DFT results

C22H16N2O14 (space group P-1) by r2SCAN+rVV10 -> calculated bandgap 2.99 eV
KLu2F7 (space group Cmmm) by HSE06 -> calculated bandgap 8.62 eV
Sr2IO6 (space group P4/mnc, no. 128) by HSE06 -> calculated bandgap 0.70 eV
Ta2Zn3O8 (space group C2/c, no. 15) by HSE06 -> calculated bandgap 5.46 eV; vs observed: band gap 4.5 eV (powder, UV-Vis diffuse reflectance)
Al5PdCo2Hf2 (space group P4/mbm, no. 127) by r2SCAN -> calculated bandgap 0.00 eV
PdTeSe2 (space group P2/c, no. 13) by r2SCAN -> calculated bandgap 0.00 eV
Ir2Ni4Ca (space group I4/mmm, no. 139) by HSE06 -> calculated bandgap 0.00 eV
Rh3NiSr4O12 (space group Im-3m, no. 229) by HSE06 -> calculated bandgap 0.00 eV
C13H15F5OZn (space group P-1, no. 2) by HSE06 -> calculated bandgap 5.45 eV
HfCrNaO4 (space group Imma, no. 74) by HSE06 -> calculated bandgap 4.59 eV
LiNaCO3 (space group P-62m, no. 189) by HSE06 -> calculated bandgap 6.32 eV
GaMnNa2S4 (space group I-4, no. 82) by HSE06 -> calculated bandgap 1.82 eV
Ga2MnBr4Cl4 (space group C2/m, no. 12) by HSE06 -> calculated bandgap 4.22 eV
V6InAl (space group Pm-3) by HSE06 -> calculated bandgap 0.00 eV
Bi2AgF8 (space group C2/m, no. 12) by HSE06 -> calculated bandgap 1.76 eV
OsPaBa2O8 (space group P-1, no. 2) by HSE06 -> calculated bandgap 1.65 eV
V2U2Cs4O13 (space group Pmmn, no. 59) by HSE06 -> calculated bandgap 3.96 eV
Sr10Al2ClF25 (space group Fd-3m) by r2SCAN -> calculated bandgap 7.41 eV
C11H21N3 (space group Cc, no. 9) by HSE06 -> calculated bandgap 4.51 eV
CrCa2F8 (space group P-1, no. 2) by HSE06 -> calculated bandgap 3.16 eV
LiCl (space group P63mc) by HSE06 -> calculated bandgap 7.35 eV; vs observed: LiCl (Fm-3m): band gap 9.4 eV
Ga2CuSe3I (space group Cm, no. 8) by HSE06 -> calculated bandgap 1.62 eV
Tl3MgIn3Br8 (space group R-3m) by HSE06 -> calculated bandgap 2.41 eV
ZrCrTe4 (space group P2/m, no. 10) by HSE06 -> calculated bandgap 0.00 eV
Ba3CrSb2O9 (space group P-3m1) by r2SCAN+U -> calculated bandgap 0.00 eV
Sc8Te (space group I4/mmm) by r2SCAN -> calculated bandgap 0.00 eV
Zr10Si7 (space group P-31m, no. 162) by r2SCAN -> calculated bandgap 0.00 eV
Pt2NiRb2O6 (space group C2/m, no. 12) by HSE06 -> calculated bandgap 3.52 eV
U2YN2S3 (space group I4/mmm, no. 139) by HSE06 -> calculated bandgap 0.00 eV
PuCe2Sb2N2 (space group C2/m, no. 12) by HSE06 (remark: HSE06 closes the semilocal gap, though in our runs on magnetic salts it nearly always widened so narrow a gap, so its electrons may have settled in another state) -> calculated bandgap 0.00 eV
NiSbO2Cl (space group P21/m, no. 11) by r2SCAN+U+rVV10 -> calculated bandgap 2.35 eV
SnPd3Te (space group Pmc21, no. 26) by HSE06 -> calculated bandgap 0.00 eV